First-principles data

We ran r2SCAN+rVV10 on SnGeSeS (space group Pmc21) and found that its phonon thermal conductivity κph in the direction where it is highest, from the Boltzmann equation with r2SCAN at 300 K is 3.33 W/m-K. When trigonal Na2PdC2 (space group P-3m1) is calculated with r2SCAN, the net spin moment is 0.00 μB per atom. We ran r2SCAN on cubic TiRu2Te (space group Fm-3m) and found that its net spin moment is 0.46 μB per atom. When the (10-14) surface of rhombohedral ordered MgSe0.75S0.25 (space group R3m) is calculated with r2SCAN+rVV10 (remark: may be polar), the surface energy σ is 1.05 J/m2. We ran r2SCAN on trigonal Ho2ZnIn3 (space group P3m1) (remark: 4f levels left out) and found that its calculated electronic band gap is 0.00 eV. We ran r2SCAN, from the optical spectrum on CaBi3O6 (space group R-3) and found that its intraband plasma energy ħω_p is 2.69 eV. We ran HSE06 on hexagonal BN (space group P63/mmc) and found that its calculated direct band gap is 5.42 eV. In experiments on BN (hexagonal (layered), P63/mmc), the smallest direct gap is 6.42 eV (film, 300 K, photocurrent excitation spectroscopy). We ran r2SCAN+rVV10 on cubic In4Bi3 (space group I-43d) and found that its calculated electronic band gap is 0.00 eV. We ran r2SCAN+U on tetragonal MgVSiO4 (space group P4122) and found that its net spin moment is 0.00 μB per atom. When orthorhombic RuAl4 (space group Cmmm) is calculated with r2SCAN, the net spin moment is 0.00 μB per atom. We ran r2SCAN+rVV10 on the (20-1) surface of monoclinic ordered In0.8Ga0.2N (space group P21) and found that its surface energy σ is 1.78 J/m2. When trigonal LuMg2N2 (space group P-3m1) (spin-orbit: if heavy) is calculated with Ziman's formula (on r2SCAN's electron-phonon coupling, with PBEsol's spin-orbit correction), the phonon-limited TCR at 300 K (r2SCAN, including any SOC correction) is 0.426 % per K. We ran r2SCAN on the (1-10) surface of triclinic Rb3As4OCl6F7 (space group P1) and found that its surface energy σ is 0.09 J/m2. We ran r2SCAN+rVV10 on cubic Ba4Cu7Sn19 (space group I-43m) and found that its V/N is 27.9 Å³ per atom. When triclinic LiLu2AgMg8S12 (space group P1) is calculated with r2SCAN, the crystallographic density Dx is 3.93 g/cm³, the signed distance to the hull of all other phases (positive above) is 18 meV/atom and the cohesion energy is 4.28 eV/atom. When rhombohedral La4ScGaAl2O12 (space group R-3) is calculated with r2SCAN (remark: without LO-TO splitting), the highest phonon wavenumber at q = 0 (without LO–TO splitting) is 757 cm^-1. We ran AMSET without the carriers' screening of phonons (r2SCAN's bands fitted to HSE06's, with spin-orbit coupling) on monoclinic In4S3 (space group C2/m) (temperature: 600, bands: hse06, carriers: holes, doping: 19) and found that its Seebeck coefficient calculated with AMSET at 600 K and a hole concentration of 10¹⁹ cm⁻³ is 440 μV/K, its maximum p-type power factor at 600 K from AMSET is 7.5 μW/(cm K²), its (S²σ)_max for hole doping along the highest-PF axis (AMSET, T = 600 K) is 17.4 μW/(cm K²), its p-type power factor anisotropy at 600 K (AMSET, best-axis peak over worst-axis value at the same doping) is 20.3 and its peak p-type ZT at 600 K with an assumed lattice thermal conductivity is 0.37. When orthorhombic LuNi2Cu2Al (space group Cmmm) is calculated with r2SCAN, the V/N is 14.1 Å³ per atom. We ran r2SCAN on tetragonal LiGaGeO4 (space group P4122) (temperature: 300) and found that its c-axis lattice thermal conductivity at 300 K from the Boltzmann transport equation with r2SCAN is 13.59 W/m-K. When inverse spinel MgIn2O4 (space group P4122) is calculated with r2SCAN, the net spin moment is 0.00 μB per atom. We ran r2SCAN on RuOs2Al2Ge3 (space group P-4n2) and found that its ΔEf is -0.31 eV/atom. When orthorhombic Ba3Cu2O6 (space group Cmmm) is calculated with HSE06+D3, the net spin moment is 0.00 μB per atom. When HfVO3 (space group R3c) (temperature: 300) is calculated with r2SCAN+U, the four-phonon scattering fraction for heat-carrying modes at 300 K from the Boltzmann transport equation with r2SCAN+U is 3.0 % and the r2SCAN+U BTE phonon MFP at 50% thermal conductivity accumulation at 300 K is 126.9 nm. We ran AMSET without the carriers' screening of phonons (r2SCAN's bands fitted to HSE06's, with spin-orbit coupling) on LiGa6Si (space group Cmce) (temperature: 900, bands: hse06, carriers: holes, doping: 19) and found that its hole mobility at 900 K (AMSET) is 36 cm2/V·s, its hole drift mobility along the second-best axis at T = 900 K from AMSET is 42 cm2/V·s, its POP share of the total hole scattering rate at 900 K (pure crystal) is 93 %, its Fröhlich scattering rate for holes in the pristine material at 900 K is 90.0 per ps, its hole drift mobility μ computed using AMSET at a carrier density of 10¹⁹ cm⁻³ and 900 K is 33 cm2/V·s and its AMSET electrical conductivity at 900 K for a hole concentration of 10¹⁹ cm⁻³ is 53 S/cm. When tetragonal MgV4O9 (space group P4/n) is calculated with derived from displacements and Berry phases for the dielectric response (r2SCAN+U), the lowest polar phonon frequency is 166 cm^-1. When trigonal Lu3SbTe2 (space group P-3m1) is calculated with r2SCAN, from the Fermi surface, the mean plasma energy ħω_p from r²SCAN is 3.29 eV. We ran r2SCAN+rVV10 on orthorhombic ordered Mg0.5Zn0.5As (space group Pca21) and found that its crystallographic density Dx is 4.87 g/cm³ and its cohesion energy is 2.78 eV/atom. We ran r2SCAN on monoclinic La6Ni6P16S (space group Cm) and found that its crystallographic density Dx is 5.37 g/cm³, its signed distance to the hull of all other phases (positive above) is 52 meV/atom, its cohesion energy is 4.79 eV/atom and its density of states at the Fermi level is 0.13 per eV per atom. We ran r2SCAN on monoclinic Cu2BeSiSe4 (space group Pc) and found that its net spin moment is 0.00 μB per atom. We ran r2SCAN+rVV10 on the (0001) surface of hexagonal KZnAs (space group P-6m2) and found that its ionisation energy is 1.03 eV. When stannite-type Cu2ZnGeS4 is calculated with r2SCAN, the shear modulus is 37 GPa and the tensile modulus is 97 GPa. When rhombohedral LiCuO2 (space group R-3m) is calculated with harmonic phonons (r2SCAN+U+rVV10, with PBEsol+U's Born charges), the lowest ω_opt(Γ) (r2SCAN+U, < 0 if imaginary) is 257 cm^-1, the ω_max(Γ) (r2SCAN+U, no LO-TO splitting) is 538 cm^-1, the minimum phonon frequency over cell-doubling q-points calculated with r2SCAN+U (negative values indicate imaginary modes) is 87 cm^-1, the wavenumber of the largest imaginary mode at the r²SCAN+U level (written as negative, 0 if absent) is 0 cm^-1, the upper limit of the r²SCAN+U phonon spectrum is 590 cm^-1 and the r²SCAN+U mean phonon frequency ⟨ω⟩ is 367 cm^-1.